Compound	Space group	System	experimental value	Method	Result
orthorhombic RbK2GaO(O2)2	Cmc2_1	-	-	HSE06	theoretical band-gap energy 4.28 eV
rhombohedral Y2Mo3O12	R-3c	-	Y2Mo3O12 (P-421m): volume = 16.54 Å³/atom (293 K, diffraction)	r²SCAN0	average volume per atom 21.4 Å³ per atom
CuGaAl	R-3m	-	-	r2SCAN	modulus of rigidity 45.9 GPa; elastic modulus (E) 120 GPa
Rb7Mo3O13	P-1	-	-	r²SCAN+U	average volume per atom 21.2 Å³ per atom
AcScGe	I4/mmm	-	-	r2SCAN	E_f -0.74 eV/atom
TaNbO5	C2	-	-	G0W0 with spin-orbit coupling	theoretical band-gap energy 4.45 eV
orthorhombic K2MgTiO4	Pca2_1	(012) face	-	r²SCAN+rVV10	surface energy σ 0.82 J/m^2
monoclinic ScRhZrRuTe2	P2_1/m	-	-	r2SCAN	modulus of rigidity 53 GPa; elastic modulus (E) 140 GPa
Cu8MgCd15In7BS32	P1	-	-	r²SCANh	average volume per atom 22.6 Å³ per atom
rhombohedral InAsSe3	R3m	-	-	r²SCAN+rVV10	E_f -0.38 eV/atom
Y3InSe5	P2/m	neutral Se vacancy	-	r²SCAN+rVV10	net magnetic moment of the vacancy supercell relative to the pristine supercell 0.00 Bohr magnetons
tetragonal TlInTe2	I4/mcm	-	band gap = 0.86 eV (indirect)	HSE06	theoretical smallest direct gap 1.21 eV; theoretical SOC-corrected band gap 0.98 eV
MgPtSc8Te8	R-3	-	-	r2SCAN	magnetic moment per atom 0.00 μB/atom
Li2MgB4C4	P2/c	gap: HSE06	-	the Bethe-Salpeter equation (on r²SCAN's bands)	BSE binding energy of the lowest singlet exciton 0.098 eV; first bright exciton energy above S_1 75 meV; E(first non-dark singlet) − E(S_1) 75 meV; ΔE_ST 2.9 meV
orthorhombic ordered Cs0.5Rb0.5CO2	Pmc2_1	-	-	r²SCAN+rVV10	theoretical density 3.77 g/cm3; energy relative to competing phases 36 meV/atom; atomisation energy per atom 5.25 eV/atom
monoclinic Ti6InGa2	C2/m	(110) face	-	r2SCAN	surface energy σ 1.65 J/m^2
monoclinic Mg3WN4	P2/c	(10-1) face, slab: large	-	the study of adsorption in HSE06+D4 (starting from r²SCAN's structures)	ΔE_H* (HSE06+D4) -0.13 eV
Na2TlInSeS3	R3m	-	-	HSE06	theoretical smallest direct gap 1.42 eV; theoretical SOC-corrected band gap 0.97 eV
trigonal BaPb2O3	P-3	-	-	HSE06	theoretical band-gap energy 2.95 eV
Al2Te2O9	R-3c	-	-	r2SCAN	modulus of rigidity 157 GPa; elastic modulus (E) 379 GPa
cubic ScAgSi	F-43m	neutral Ag-site vacancy, Ag-rich conditions	-	r2SCAN	E_f 1.54 eV
orthorhombic La2AlP3	Pnma	-	-	r2SCAN	theoretical density 4.68 g/cm3; atomisation energy per atom 5.05 eV/atom; Fermi-level density of states 0.022 per eV per atom
hexagonal Y2Co17	P6_3/mmc	-	-	r2SCAN	modulus of rigidity 62 GPa; elastic modulus (E) 164 GPa
tetragonal Co6Ni5Te2	P4mm	-	-	r2SCAN	average volume per atom 13.1 Å³ per atom
trigonal Ca6Bi2S9	P-3m1	-	-	r²SCAN+rVV10	E_f -1.87 eV/atom
trigonal Tl4V2O7	P-3m1	(20-21) face	-	r2SCAN	surface energy σ 0.28 J/m^2
orthorhombic NaCuSnTe2	Pnma	(201) face	-	r2SCAN	surface energy σ 0.19 J/m^2
cubic TaCo6Be	Fm-3m	-	-	r2SCAN	average volume per atom 11.3 Å³ per atom
tetragonal NbMoSe	P4/nmm	(001) face	-	rev-vdW-DF2	E_vac − E_F 4.20 eV
CaZnGeO4	Pnma	-	-	HSE06	theoretical band-gap energy 4.44 eV
LiBeGa4As5	I-4	-	-	r2SCAN	modulus of rigidity 51 GPa; elastic modulus (E) 123 GPa
orthorhombic Ti2AsH	Cmcm	-	-	r2SCAN	E_f -0.84 eV/atom